First-principles data

r2SCAN+U run on orthorhombic FeAlTiO₅ (Cmc2₁, No. 36) finished: cell volume per atom = 10.8 Å^3/atom
r2SCAN+rVV10 run on orthorhombic In₂Te₂S (Imm2, No. 44) finished: cell volume per atom = 32.7 Å^3/atom
r²SCAN run on trigonal Ti₉C₂N₄ (P-3c1, No. 165) finished: cell volume per atom = 11.4 Å^3/atom
HSE run on orthorhombic V₃Si₂O₈ (Cmce, No. 64) finished: cell volume per atom = 10.1 Å^3/atom
r²SCAN run on orthorhombic Ca₃CrN₃ (Cmcm, No. 63) finished: cell volume per atom = 15.4 Å^3/atom [experimental value: volume 15.72 Å³/atom (diffraction)]
HSE run on orthorhombic Al₂VO₅ (Cmcm, No. 63) finished: cell volume per atom = 10.0 Å^3/atom
r²SCAN run on tetragonal NbSe₄ (P4/mcc, No. 124) finished: cell volume per atom = 22.8 Å^3/atom
r2SCAN+U run on orthorhombic FeAsO₃ (Pnma, No. 62) finished: cell volume per atom = 10.9 Å^3/atom
r2SCAN+rVV10 run on trigonal Sr₂(CN₂)F₂ (P-3m1, No. 164) finished: cell volume per atom = 16.6 Å^3/atom
r²SCAN run on orthorhombic LiGaSe₂ (Pna2₁, No. 33) finished: cell volume per atom = 23.4 Å^3/atom [experimental value: volume 22.98 Å³/atom (diffraction)]
r2SCAN+rVV10 run on monoclinic Sr₂Cu(OH)₆ (P2₁/c, No. 14) finished: cell volume per atom = 9.3 Å^3/atom [experimental value: volume 9.61 Å³/atom (296 K, diffraction)]
r²SCAN run on trigonal Mg₃Cr₂S₆ (P-31c, No. 163) finished: cell volume per atom = 17.7 Å^3/atom
r²SCAN run on trigonal LiLaRh₂As₂ (P-3m1, No. 164) finished: cell volume per atom = 17.7 Å^3/atom
r²SCAN run on hexagonal Zr₂TcAl₃ (P6₃/mmc, No. 194) finished: cell volume per atom = 17.4 Å^3/atom
r²SCAN run on tetragonal Ba₃Ti₃O₈ (P4/mmm, No. 123) finished: cell volume per atom = 13.9 Å^3/atom
r²SCAN run on hexagonal YCuAl (P-62m, No. 189) finished: cell volume per atom = 19.0 Å^3/atom